{"compound": "hexagonal LaHg2", "space_group": "No. 191", "method": "r²SCAN", "D(E) averaged from about 0.2 eV below to about 0.2 eV above EF [states/eV per atom]": 0.714, "Fermi-surface average of vF [10⁵ m/s]": 5.240}
{"compound": "orthorhombic Cd3HgSe2Te2", "space_group": "No. 25", "system": "-3% biaxial strain in the (001) plane", "method": "MACE-MPA-0 (machine-learned potential)", "V/N [Å³/atom]": 32.9}
{"compound": "hexagonal TaWSe4", "space_group": "No. 187", "system": "+1% biaxial strain in the (0001) plane", "method": "PBE+D3(BJ)", "D(E) averaged from about 0.2 eV below to about 0.2 eV above EF [states/eV per atom]": 0.419, "energy difference ΔE with respect to the unstrained lattice [meV per atom]": 2.540, "mean in-plane normal stress in the tension-positive convention [GPa]": 2.120}
{"compound": "NiAs-type MoN", "space_group": "P63/mmc", "system": "+0.5% biaxial strain in the (0001) plane", "method": "LDA", "D(E) averaged from about 0.2 eV below to about 0.2 eV above EF [states/eV per atom]": 0.458, "Fermi-surface average of vF [10⁵ m/s]": 7.018}
{"compound": "Sc", "space_group": "R-3m", "system": "+2% biaxial strain in the (0001) plane", "method": "PBEsol", "D(E) averaged from about 0.2 eV below to about 0.2 eV above EF [states/eV per atom]": 1.867, "Fermi-surface average of vF [10⁵ m/s]": 2.153, "energy difference ΔE with respect to the unstrained lattice [meV per atom]": 6.730, "mean in-plane normal stress in the tension-positive convention [GPa]": 2.209}
{"compound": "tetragonal InGaScN3", "space_group": "No. 107", "method": "PBE", "cell parameter a [Å]": 3.107, "unit cell dimension c [Å]": 15.00, "ρ [g/cm³]": 6.227, "⟨dNN⟩ [Å]": 2.121}
{"compound": "orthorhombic Ca3GeSe4", "space_group": "No. 47", "method": "PBEsol", "V/N [Å³/atom]": 24.5}
{"compound": "1T-platinum(IV) selenide", "system": "-1% uniaxial strain along [1-100]", "method": "optB88-vdW", "remark": "doubtful: it relaxed to a cell whose proportions differ from the given one's by over 8%; without LO-TO splitting", "ω_max(Γ) [cm^-1]": 217}
{"compound": "tetragonal Ba2SrCaTi4O12", "space_group": "No. 139", "system": "-3% biaxial strain in the (110) plane", "method": "PBEsol", "V/N [Å³/atom]": 11.6}
{"compound": "SiSn", "space_group": "Pmma", "system": "-3.6% biaxial strain in the (100) plane", "method": "PET-MAD-S 1.6 (machine-learned potential)", "V/N [Å³/atom]": 25.8}
{"compound": "SnSiO4", "space_group": "P321", "method": "MACE-MPA-0 (machine-learned potential)", "lowest zone-center optical phonon frequency (negative if imaginary) [cm^-1]": -86.20}
{"compound": "tetragonal Li2FeCoP2", "space_group": "No. 115", "system": "+1% biaxial strain in the (001) plane", "method": "PBE", "remark": "doubtful: the average over energy may be far from the value at the Fermi level itself, and can even change the other way", "D(E) averaged from about 0.2 eV below to about 0.2 eV above EF [states/eV per atom]": 0.245}
{"compound": "tetragonal Cd5S4Te", "space_group": "No. 119", "method": "PBEsol", "me* [m0]": 0.08}
{"compound": "Sn3GeO8", "space_group": "C2/m", "system": "-2.4% uniaxial strain along [010]", "method": "PBE", "me* [m0]": 0.21}
{"compound": "rhombohedral Y2ScInN4", "space_group": "No. 160", "method": "PBEsol", "harmonic average of the effective mass of holes over crystal directions [m0]": 0.429}
{"compound": "trigonal In2Ga2S3Se", "space_group": "No. 156", "method": "PET-MAD-S 1.6+D3(BJ) (machine-learned potential)", "elastic stiffness coefficient c44 [GPa]": 9.76, "ν_VRH": 0.267}
{"compound": "Sn", "space_group": "Fm-3m", "system": "-1.2% uniaxial strain along [111]", "method": "r²SCAN", "calculated band gap [eV]": 0.00, "experiment": "unstrained Sn (α, Fd-3m): band gap = 0.0 eV (300 K)"}
{"compound": "orthorhombic Ca3HfZr2O9", "space_group": "No. 65", "method": "SevenNet-l3i5 (machine-learned potential)", "remark": "without LO-TO splitting", "ω_max(Γ) [cm^-1]": 817}
{"compound": "rhombohedral VNiSi4", "space_group": "No. 166", "method": "PBEsol", "E_f [eV per atom]": -0.30}
{"compound": "tetragonal Hg2SnSe4", "space_group": "No. 82", "method": "PBE", "calculated band gap [eV]": 0.26}
{"compound": "t-zirconium(IV) oxide", "method": "PET-OMAD-S (machine-learned potential)", "V/N [Å³/atom]": 11.1, "experiment": "volume = 11.16 Å³/atom (diffraction)"}
{"compound": "Pb2CGe", "space_group": "P3m1", "method": "PBE", "lowest zone-center optical phonon frequency (negative if imaginary) [cm^-1]": -29.55}
{"compound": "WMoRu6", "space_group": "P-6m2", "system": "+1% biaxial strain in the (0001) plane", "method": "PBEsol", "εzz (z normal to the (0001) plane) [%]": -0.613}
{"compound": "LiCO2", "space_group": "P21/c", "method": "rev-vdW-DF2", "harmonic average of the effective mass of holes over crystal directions [m0]": 1.771}
{"compound": "BaSrPbZrO6", "space_group": "F-43m", "method": "MACE-MPA-0 (machine-learned potential)", "V/N [Å³/atom]": 15.6}
{"compound": "monoclinic PdCo2NiO4", "space_group": "No. 10", "method": "PBE", "cell parameter a [Å]": 4.920, "b-axis lattice constant [Å]": 2.844, "unit cell dimension c [Å]": 6.020, "ρ [g/cm³]": 7.108, "⟨dNN⟩ [Å]": 1.887, "conventional unit-cell parameter β [degrees]": 105.7}
{"compound": "cubic perovskite CsHgF3", "space_group": "Pm-3m", "method": "PBE", "lowest zone-center optical phonon frequency (negative if imaginary) [cm^-1]": 56.17, "mean clamped-ion dielectric constant": 3.219, "static refractive index n(0) averaged over directions": 1.794, "birefringence (ne − no)": 0.000}
{"compound": "monoclinic Mg2CdZnSe4", "space_group": "No. 6", "method": "PW91", "calculated band gap [eV]": 1.42}
{"compound": "K6TaNbSe16", "space_group": "C2", "system": "-2% biaxial strain in the (001) plane", "method": "SevenNet-0 (machine-learned potential)", "V/N [Å³/atom]": 31.8}
{"compound": "tetragonal CdZnS2", "space_group": "No. 115", "system": "-3% biaxial strain in the (001) plane", "method": "HSE06", "calculated minimum direct band gap [eV]": 2.104}
{"compound": "orthorhombic Sn2SbNbO6", "space_group": "No. 38", "method": "MACE-MPA-0 (machine-learned potential)", "lowest zone-center optical phonon frequency (negative if imaginary) [cm^-1]": -95.12}
{"compound": "tetragonal SrPd2AsGe", "space_group": "No. 107", "method": "r²SCAN", "D(E) averaged from about 0.2 eV below to about 0.2 eV above EF [states/eV per atom]": 0.453}